Computed values

| Crystal | Symmetry | System | experimental value | Theory | Remark | Result |
|---|---|---|---|---|---|---|
| tetragonal CrHf$_2$In | P4/mmm | +2.4% uniaxial deformation along [100], cell otherwise fixed | - | r2SCAN+rVV10 | - | near-Fermi-level density of states (DOS, window half-width ≈ 0.2 eV) 0.612 states/eV per atom; ⟨v$_F$⟩ 3.368 10⁵ m/s; strain energy per atom 7.201 meV per atom; axial stress under uniaxial loading (tensile positive) 4.928 GPa |
| monoclinic AsLiSSe | Pm | - | - | PET-OMAD-S (machine-learned potential) | without LO-TO splitting | ω$_{max}$(Γ) 395 cm-1 |
| VRh | Cmmm | - | - | PET-OMAD-S (machine-learned potential) | - | formation energy from the elements -0.4 eV atom⁻¹ |
| TaCr2 | Fd-3m | +0.75% biaxial strain in the (111) plane | unstrained TaCr2 (low-temperature, MgCu2 type, Fd-3m): a = 6.961 Å; unstrained TaCr2 (phase not stated): density = 11.23 g/cm³ (X-ray density) | r2SCAN | - | lattice parameter a 6.911 Å; calculated density 11.47 g/cm^3; average nearest-neighbor distance 2.569 Å; distance from tantalum to the closest atom in its first coordination shell 2.845 Å; maximum first-shell bond length around tantalum 3.001 Å; strain along the (111) plane normal -0.753 % |
| trigonal BaINSr | P-3m1 | - | - | PBEsol | - | second-order elastic constant C$_{33}$ 84.19 GPa; second-order elastic constant C$_{44}$ 22.63 GPa; ν$_H$ 0.279; polycrystalline longitudinal sound velocity 3.694 km s⁻¹; v$_t$ (polycrystal) 2.046 km s⁻¹; Debye temperature from elastic constants 222.8 K |
| hexagonal Ca$_4$ClIN$_2$ | P-6m2 | pressurized to 8 GPa | - | MACE-MPA-0+D3(BJ) (machine-learned potential) | without LO-TO splitting | ω$_{max}$(Γ) 482 cm-1 |
| trigonal Al$_2$Au$_2$BaMg | P-3m1 | - | - | AM05 | - | frequency of the lowest Γ-point optical mode (negative values denote imaginary frequencies) 61.37 cm-1 |
| tetragonal FeO | P4$_2$/mmc | keeping the CuO lattice | unstrained FeO (rock salt, Fm-3m): highest zone-centre phonon = 320 cm⁻¹ (inelastic neutron scattering) | HSE06 | doubtful; without LO-TO splitting | ω$_{max}$(Γ) 770 cm-1 |
| hexagonal PPdSr | P6$_3$/mmc | - | - | r2SCAN | - | lattice parameter a 4.131 Å; unit-cell edge length c 8.951 Å; calculated density 5.650 g/cm^3; average nearest-neighbor distance 2.680 Å |
| L12 GeMn$_3$ | - | +1.2% [001] uniaxial strain | unstrained GeMn3 (Pm-3m): ordered moment = 0.87 μB (powder, for Mn, saturation magnetisation per Mn) | LDA | - | near-Fermi-level density of states (DOS, window half-width ≈ 0.2 eV) 1.443 states/eV per atom; ⟨v$_F$⟩ 1.357 10⁵ m/s; degree of spin polarisation around E$_F$ -33.99 %; largest local magnetic moment (spin contribution) 2.294 Bohr magnetons |
| orthorhombic As$_4$SbY$_5$ | Immm | keeping the Sc$_5$SbAs$_4$ lattice | - | HSE06 | - | near-Fermi-level density of states (DOS, window half-width ≈ 0.2 eV) 0.096 states/eV per atom |
| trigonal HfPtS$_8$Ti$_2$ | P3m1 | - | - | r2SCAN | - | conduction-band effective mass 0.92 m_0 |
| tetragonal Ag$_2$PbS$_4$Zn | I-4 | (001) biaxial strain, ε = -1% | - | PBEsol | - | frequency of the lowest Γ-point optical mode (negative values denote imaginary frequencies) 33.86 cm-1 |
| tetragonal AgNaS | P4/nmm | - | - | PBEsol | doubtful: the gap is so narrow that the bands may be inverted | conduction-band effective mass 0.08 m_0 |
| TiS2 | Cm | - | TiS2 (C2/m): volume = 39.12 Å³/atom (diffraction) | r2SCAN+D3(BJ) | - | average volume per atom 19 A^3/atom |
| monoclinic MgO$_3$Sn | P2$_1$/m | (001) biaxial strain, ε = -3% | MgO3Sn (phase not stated): optical gap = 3.38 eV (film, direct allowed, spray-deposited from 1:1 Mg:Sn solution, annealed at 500 C, Tauc plot) | r2SCAN+D3(BJ) | - | calculated bandgap energy 2.0 eV |
| Co2CeP2 | No. 139 | - | a = 3.893 Å (300 K, neutron powder diffraction) | PBEsol | doubtful | lattice parameter a 3.834 Å; unit-cell edge length c 9.414 Å; calculated density 7.676 g/cm^3; average nearest-neighbor distance 2.381 Å |
| TiNbMoZn | P4mm | - | - | HSE06 | - | Debye temperature from elastic constants 290.5 K |
| trigonal Al$_2$O$_6$W | P-31m | ε$_{biax}$ = -3.6% in the (0001) plane, all other strains zero | - | r2SCAN+D3(BJ)-ATM | - | frequency of the lowest Γ-point optical mode (negative values denote imaginary frequencies) 286.1 cm-1; ⟨ε$_∞$⟩ 4.745; n$_{avg}$ (long-wavelength limit, mean over directions) 2.178; optical birefringence (extraordinary minus ordinary) 0.159 |
| BaTiNiAs2 | I-4m2 | - | - | PBEsol | - | G$_{VRH}$ 34.53 GPa; polycrystalline Young's modulus (Hill) 89.04 GPa; second-order elastic constant C$_{11}$ 120.6 GPa; second-order elastic constant C$_{12}$ 52.51 GPa; second-order elastic constant C$_{13}$ 50.41 GPa; second-order elastic constant C$_{33}$ 92.09 GPa |
| orthorhombic BaF$_6$Zr | Cmme | (001) biaxial strain, ε = +3% | BaF6Zr (Cmme): a = 7.681, b = 11.357, c = 5.511 Å (293 K, diffraction, on the paper's own axes) | HSE06 | - | lattice parameter a 7.900 Å; b 11.72 Å; unit-cell edge length c 5.371 Å; calculated density 4.574 g/cm^3; average nearest-neighbor distance 2.166 Å; distance from zirconium to the closest atom in its first coordination shell 2.023 Å |
| orthorhombic LuNO$_2$Ti | I2$_1$2$_1$2$_1$ | keeping the LaTiNO$_2$ lattice | - | PBEsol | doubtful: two programs disagree under PBEsol | frequency of the lowest Γ-point optical mode (negative values denote imaginary frequencies) -93.75 cm-1 |
| chalcopyrite AgAlTe$_2$ | - | -0.8% [110] uniaxial strain | - | r2SCAN | - | frequency of the lowest Γ-point optical mode (negative values denote imaginary frequencies) 31.71 cm-1; ⟨ε$_∞$⟩ 7.595; n$_{avg}$ (long-wavelength limit, mean over directions) 2.756 |
| monoclinic As$_3$Ge$_2$PPb$_2$ | C2 | keeping the Cd$_2$Ge$_2$PAs$_3$ lattice | - | r2SCAN | - | frequency of the lowest Γ-point optical mode (negative values denote imaginary frequencies) 32.86 cm-1 |
| Cs2K2Mg4SbP3 | I4mm | - | - | HSE06 | - | frequency of the lowest Γ-point optical mode (negative values denote imaginary frequencies) 45.89 cm-1 |
| CuAu-ordered AgInSe$_2$ | - | - | AgInSe2 (I-42d): longitudinal speed of sound = 3.3 km/s (by ultrasonic resonance interference, on a polycrystal), transverse speed of sound = 1.51 km/s (by ultrasonic resonance interference, on a polycrystal); AgInSe2 (chalcopyrite, I-42d): Debye temperature = 138 K (single crystal) | PET-MAD-S 1.6 (machine-learned potential) | - | second-order elastic constant C$_{44}$ 21.30 GPa; ν$_H$ 0.362; polycrystalline longitudinal sound velocity 3.454 km s⁻¹; v$_t$ (polycrystal) 1.605 km s⁻¹; Debye temperature from elastic constants 177.4 K |
| tetragonal AgAuPt$_2$Zr$_8$ | I4/mmm | - | - | PBEsol | - | average volume per atom 20 A^3/atom |
| TiSiO4 | Cmmm | at 10 GPa | - | revTPSS | - | average volume per atom 9 A^3/atom |
| V2In | I4/mmm | +1.5% uniaxial strain along [001] | - | HSE06 | - | average volume per atom 16 A^3/atom |
| Ti2Nb2N3 | I4/mmm | on the lattice of Ti2Mo2N3 | - | r2SCAN | - | near-Fermi-level density of states (DOS, window half-width ≈ 0.2 eV) 0.446 states/eV per atom |
| hexagonal I$_3$KV | P6$_3$/mmc | - | - | PBEsol | not the ground state | formation energy from the elements -1.0 eV atom⁻¹ |
| trigonal C$_2$Sc$_2$Y | P-3m1 | - | - | LDA | - | near-Fermi-level density of states (DOS, window half-width ≈ 0.4 eV) 0.538 states/eV per atom |